Simulation summary

r2SCAN run on KTaSe3 (space group R3m) finished: V/N = 27 A^3/atom
r2SCAN run on α-cadmium sulfate finished: V/N = 12 A^3/atom; vs experiment: volume = 12.12 Å³/atom (diffraction)
r²SCAN+U run on manganese ferrite (MnFe2O4) (space group Imma, no. 74) finished: V/N = 11 A^3/atom; vs experiment: MnFe2O4 (Fd-3m): volume = 10.96 Å³/atom (diffraction)
r2SCAN run on NiScB2 (space group Pnma, no. 62), no spin finished: V/N = 10 A^3/atom
PBE run on Ir2LaB2C (space group I4/mmm, no. 139) finished: V/N = 13 A^3/atom
r2SCAN run on AlBaNaTe3 (space group Cmcm, no. 63), no spin finished: V/N = 34 A^3/atom
r2SCAN run on zinc tin nitride (ZnSnN2) (space group Pm, no. 6) finished: V/N = 13 A^3/atom
r2SCAN run on FeNiLi2O4 (space group P21, no. 4) finished: V/N = 11 A^3/atom